DFT results

Calculations on tetragonal intermetallic CoNi6Cu [P4/mmm] with EAM (force field) yield a Voigt–Reuss–Hill shear modulus of 80.89 GPa, a Young's modulus (Voigt–Reuss–Hill average) of 210.1 GPa, a C11 of 234.9 GPa, a C12 of 143.2 GPa, a C13 of 143.3 GPa and a C33 of 234.1 GPa. Calculations on wurtzite InP with PET-OMAD-S (machine-learned potential) yield a Voigt–Reuss–Hill shear modulus of 29.91 GPa, a Young's modulus (Voigt–Reuss–Hill average) of 77.56 GPa, an energy relative to zinc blende of 3.19 meV per atom, a νH of 0.297, a hardness (Vickers, empirical estimate) of 4.516 GPa and a polycrystalline longitudinal sound velocity of 4.661 km/s. Measurements on InP (F-43m) find a shear modulus of 34.3 GPa (isotropic average of measured elastic constants), a Young's modulus of 89 GPa and a Poisson's ratio of 0.36. Measurements on InP (sphalerite, F-43m) find a Vickers hardness of 435 kgf/mm² (square pyramid, H50 load). Measurements on InP (zincblende, F-43m) find a longitudinal speed of sound of 5.13 km/s (300 K). With MACE-MPA-0 (machine-learned potential), we obtain for NaCuO [P4/mmm] a Voigt–Reuss–Hill shear modulus of 34.44 GPa, a Young's modulus (Voigt–Reuss–Hill average) of 85.76 GPa, a highest Gamma-point phonon wavenumber of the calculated cell of 715.8 cm⁻¹, a νH of 0.245, a polycrystalline longitudinal sound velocity of 5.190 km/s and a S-wave velocity of the polycrystalline material of 3.017 km/s. Calculations on wurtzite GaSb with PBE (remark: doubtful) yield a Voigt–Reuss–Hill shear modulus of 26.88 GPa, a Young's modulus (Voigt–Reuss–Hill average) of 67.29 GPa, a C11 of 82.94 GPa, a C12 of 32.95 GPa, a C13 of 18.22 GPa and a C33 of 101.8 GPa. Measurements on GaSb (zincblende, F-43m) find a shear modulus of 35.4 GPa (isotropic polycrystal average) and a Young's modulus of 88 GPa (isotropic polycrystal average). Calculations on orthorhombic AsCaClMg [Pmm2] with PBEsol (remark: doubtful) yield a Voigt–Reuss–Hill shear modulus of 28.19 GPa, a Young's modulus (Voigt–Reuss–Hill average) of 69.00 GPa, a νH of 0.224, a polycrystalline longitudinal sound velocity of 5.075 km/s, a S-wave velocity of the polycrystalline material of 3.027 km/s and a Debye temperature ΘD from the average sound velocity of 347.9 K. Calculations on monoclinic indium aluminum sulfide InAl3S6 [Cm] with MACE-MPA-0 (machine-learned potential) yield a Voigt–Reuss–Hill shear modulus of 29.99 GPa, a Young's modulus (Voigt–Reuss–Hill average) of 78.88 GPa, a νH of 0.315, a polycrystalline longitudinal sound velocity of 5.957 km/s, a S-wave velocity of the polycrystalline material of 3.095 km/s and a Debye temperature ΘD from the average sound velocity of 376.3 K. With SevenNet-0 (machine-learned potential), we obtain for cubic intermetallic CoNi3Pt8 [Pm-3m] a Voigt–Reuss–Hill shear modulus of 21.56 GPa, a Young's modulus (Voigt–Reuss–Hill average) of 62.54 GPa, a C11 of 266.3 GPa, a C12 of 183.8 GPa, a C44 of 13.53 GPa and a νH of 0.451. With PBEsol, we obtain for tetragonal KO6Si2Y [P4/mmm] (pressure: 4 GPa) a Voigt–Reuss–Hill shear modulus of 167.4 GPa, a Young's modulus (Voigt–Reuss–Hill average) of 410.0 GPa, a C11 of 386.1 GPa, a C12 of 163.1 GPa and a C13 of 179.6 GPa. With SevenNet-l3i5 (machine-learned potential), we obtain for PbSiC2 [R3m] (on the lattice of SnSiC2) a Voigt–Reuss–Hill shear modulus of 74.28 GPa, a Young's modulus (Voigt–Reuss–Hill average) of 198.1 GPa, a C11 of 304.0 GPa, a C12 of 116.5 GPa, a C13 of 145.9 GPa and a C33 of 376.7 GPa. With PET-OMat-S (machine-learned potential), we obtain for trigonal CNTaTi [P3m1] a Voigt–Reuss–Hill shear modulus of 122.1 GPa, a Young's modulus (Voigt–Reuss–Hill average) of 316.3 GPa, a C11 of 459.6 GPa, a C12 of 144.0 GPa, a C13 of 114.1 GPa and a C33 of 672.7 GPa. Calculations on hexagonal copper sulfide CuS [P63mc] with PET-OMAD-S (machine-learned potential) yield a Voigt–Reuss–Hill shear modulus of 18.12 GPa, a Young's modulus (Voigt–Reuss–Hill average) of 50.96 GPa, a C11 of 109.7 GPa, a C12 of 76.02 GPa, a C13 of 76.11 GPa and a C33 of 148.0 GPa. With PET-OMat-S (machine-learned potential), we obtain for rhombohedral zirconium tin nitride Zr3Sn3N8 [R-3m] a Voigt–Reuss–Hill shear modulus of 83.73 GPa, a Young's modulus (Voigt–Reuss–Hill average) of 216.1 GPa, a C11 of 292.7 GPa, a C12 of 120.9 GPa, a C13 of 104.9 GPa and a C33 of 299.1 GPa.